DFT-PBEsol run on Ta₂NbAu₆Ga₃ (space group Cmmm) finished: E_f = -0.1 eV atom⁻¹
optB88-vdW run on WAl₂ (space group Cmcm) (remark: without LO-TO splitting) finished: highest-frequency Γ mode without LO–TO splitting = 403 cm⁻¹
DFT-PBEsol run on Mg2SSe (space group R-3m), -0.5% biaxial strain in the (0001) plane finished: lowest Γ-point phonon frequency excluding acoustic modes (imaginary reported as negative) = 138.2 cm⁻¹, isotropic average of the lattice thermal conductivity tensor at 300 K = 6.106 W/mK, lattice thermal conductivity κ⊥ (normal to c) at 300 K = 6.055 W/mK, lattice thermal conductivity in the c direction at 300 K = 6.207 W/mK, Tr(κL)/3 at 300 K with zero isotopic mass variance = 6.296 W/mK
DFT-HSE06 run on HfTiGe₂ (space group R3̄m) finished: calculated E_gap = 0.0 eV
DFT-r2SCAN run on MgZnK2F6 (space group Fm-3m) finished: lowest Γ-point phonon frequency excluding acoustic modes (imaginary reported as negative) = 80.82 cm⁻¹, one-third of the trace of the high-frequency dielectric tensor = 2.126, isotropically averaged refractive index n(λ → ∞) = 1.458, optical birefringence (extraordinary minus ordinary) = 0.000
DFT-PBEsol run on WRu₃Si₂ (space group P4/mmm) finished: bulk resistivity at room temperature = 16 μΩ·cm
MACE-MPA-0 (machine-learned potential) run on In₂Ga₃As₃Sb₂ (space group R3m) (remark: without LO-TO splitting) finished: highest-frequency Γ mode without LO–TO splitting = 233 cm⁻¹
PET-OMat-S (machine-learned potential) run on Mg₂HgBN₃ (space group P6₃/mmc) finished: lowest Γ-point phonon frequency excluding acoustic modes (imaginary reported as negative) = 30.97 cm⁻¹
DFT (LDA) run on AlAs (space group Pa-3) (remark: doubtful: it includes the strain energy of another functional's geometry) finished: E_f = -0.4 eV atom⁻¹; vs experiment: AlAs (F-43m): formation enthalpy = -29 kcal/mol
CAM-B3LYP+SOC run on LaBiSc₂O₆ (space group R3) finished: K0 = 111 GPa
DFT-PBEsol run on 21R-SiC (space group R3m), +2.4% axial strain in the [11̄00] direction finished: static dielectric constant κ = 11; vs experiment: unstrained SiC (hexagonal, P63mc): static permittivity = 9.66
DFT-HSE06 run on SrThBr₆ (space group R3̄), +1% equibiaxial strain in (0001) finished: calculated smallest valence-to-conduction band gap at the same k-point = 5.557 eV
DFT-PBEsol run on Cd₃ZnO₄ (space group P4̄3m), -0.5% equibiaxial strain in (110) finished: E_strain = 0.281 meV per atom, mean biaxial stress (tension positive) = -0.603 GPa
DFT-r2SCAN run on TaMoCN (space group P3̄m1) finished: E_f = -0.5 eV atom⁻¹
MS1 run on Ca₆SnO₈ (space group Fm3̄m) finished: volume = 15 Å³/atom
PET-OMAD-S+D3(BJ) (machine-learned potential) run on InSb, +1% axial strain in the [110] direction finished: E_strain = 0.492 meV per atom, tension-positive uniaxial stress = 0.496 GPa
DFT-r2SCAN run on hexagonal MnCoGe (space group P6₃/mmc), +1.5% axial strain in the [112̄0] direction finished: volume = 13 Å³/atom
DFT-HSE06 run on wurtzite BN, +2.4% axial strain in the [11̄00] direction finished: calculated smallest valence-to-conduction band gap at the same k-point = 9.358 eV; vs experiment: BN (hexagonal (layered), P63/mmc): smallest direct gap = 6.42 eV (film, 300 K, photocurrent excitation spectroscopy)
GFN1-xTB (tight binding) run on Ga₂Al₂As₃Sb (space group Cmm2) finished: K0 = 60 GPa
DFT-PBEsol run on In3As2Sb (space group P31m) finished: G_VRH = 23.12 GPa, Hill-averaged Young's modulus = 60.15 GPa, stiffness matrix element C11 = 83.11 GPa, stiffness matrix element C12 = 38.06 GPa, stiffness matrix element C13 = 27.86 GPa, stiffness matrix element C33 = 99.38 GPa
optB88-vdW run on B1 PbS, +1% axial strain in the [110] direction finished: lowest Γ-point phonon frequency excluding acoustic modes (imaginary reported as negative) = 19.28 cm⁻¹
DFT-PBEsol run on MgYScNi₂ (space group I4̄m2) finished: lowest Γ-point phonon frequency excluding acoustic modes (imaginary reported as negative) = 93.02 cm⁻¹
DFT-PBEsol run on MoCu₂Ag (space group P4/mmm) finished: electronic density of states near the Fermi level (within about 0.2 eV) = 0.517 states/eV per atom, ⟨vF⟩ = 5.200 10⁵ m/s, G_VRH = 59.47 GPa, Hill-averaged Young's modulus = 160.5 GPa, stiffness matrix element C11 = 289.2 GPa, stiffness matrix element C12 = 120.4 GPa
DFT-PBEsol run on theta-Al2O3 (space group C2/m), +2% biaxial strain in the (001) plane (remark: without LO-TO splitting) finished: highest-frequency Γ mode without LO–TO splitting = 807 cm⁻¹; vs experiment: unstrained Al2O3 (corundum, R-3c): highest zone-centre phonon = 751 cm⁻¹ (ceramic, Raman backscattering)